First-principles data

[revTPSS] cubic perovskite lead metastannate, pressurized to 5 GPa: shear modulus (Hill average) = 95.60 GPa, Young's modulus (Hill average) = 245.8 GPa, elastic constant C11 = 348.4 GPa, elastic constant C12 = 112.7 GPa, elastic constant C44 = 83.08 GPa
[LDA] B3 magnesium oxide: shear modulus (Hill average) = 47.47 GPa, Young's modulus (Hill average) = 127.2 GPa, elastic constant C11 = 158.2 GPa, elastic constant C12 = 118.7 GPa, elastic constant C44 = 84.18 GPa [experimental value: MgO (Fm-3m): shear modulus 130.8 GPa; MgO (cubic, Fm-3m): Young's modulus 320 GPa]
[PET-OMat-S (machine-learned potential)] zinc silicon nitride (R3m, No. 160): shear modulus (Hill average) = 91.02 GPa, Young's modulus (Hill average) = 229.8 GPa, elastic constant C11 = 303.8 GPa, elastic constant C12 = 100.0 GPa, elastic constant C13 = 76.91 GPa, elastic constant C33 = 336.4 GPa
[MACE-MPA-0 (machine-learned potential)] In3Sn (Cm, No. 8) (remark: doubtful: it relaxed to a cell whose proportions differ from the given one's by over 8%): shear modulus (Hill average) = 4.86 GPa, Young's modulus (Hill average) = 13.87 GPa
[PET-OMAD-S+D3(BJ) (machine-learned potential)] Cd4Zn3Se7 (Imm2, No. 44): shear modulus (Hill average) = 18.91 GPa, Young's modulus (Hill average) = 51.29 GPa, Poisson's ratio (Hill average) = 0.356, longitudinal speed of sound in a polycrystal = 3.837 km/s, transverse speed of sound in a polycrystal = 1.812 km/s, elastic Debye temperature = 208.5 K
[PET-OMat-S (machine-learned potential)] ordered W0.75Mo0.25Si2 (C2/m, No. 12): shear modulus (Hill average) = 158.8 GPa, Young's modulus (Hill average) = 381.1 GPa
[MACE-MPA-0 (machine-learned potential)] β′-NbRu: shear modulus (Hill average) = 58.45 GPa, Young's modulus (Hill average) = 160.0 GPa, elastic constant C11 = 326.1 GPa, elastic constant C12 = 133.1 GPa, elastic constant C13 = 142.6 GPa, elastic constant C33 = 341.0 GPa
[PET-OMat-S+D3(BJ) (machine-learned potential)] ordered BiSbSe1.5Te1.5 (Cm, No. 8): shear modulus (Hill average) = 17.21 GPa, Young's modulus (Hill average) = 43.87 GPa, Poisson's ratio (Hill average) = 0.274
[PET-MAD-S 1.6 (machine-learned potential)] Zr6AlSiC4 (P-6m2, No. 187): shear modulus (Hill average) = 99.65 GPa, Young's modulus (Hill average) = 244.6 GPa, elastic constant C11 = 288.2 GPa, elastic constant C12 = 90.58 GPa, elastic constant C13 = 88.67 GPa, elastic constant C33 = 237.8 GPa
[GGA-PBEsol] CaPbTi2O6 (Pmm2, No. 25): shear modulus (Hill average) = 36.11 GPa, Young's modulus (Hill average) = 91.86 GPa
[GGA-PBE] A-type yttrium oxide (P-3m1, No. 164): shear modulus (Hill average) = 42.88 GPa, Young's modulus (Hill average) = 116.7 GPa, elastic constant C11 = 242.3 GPa, elastic constant C12 = 137.6 GPa, elastic constant C13 = 92.14 GPa [experimental value: Y2O3 (Ia-3): Young's modulus 173 GPa; Y2O3 (cubic, Ia-3): shear modulus 66.3 GPa]
[GGA-PBEsol] Sc2InN3 (P-3m1, No. 164): shear modulus (Hill average) = 124.6 GPa, Young's modulus (Hill average) = 310.1 GPa, elastic constant C11 = 400.6 GPa, elastic constant C12 = 112.6 GPa, elastic constant C13 = 102.4 GPa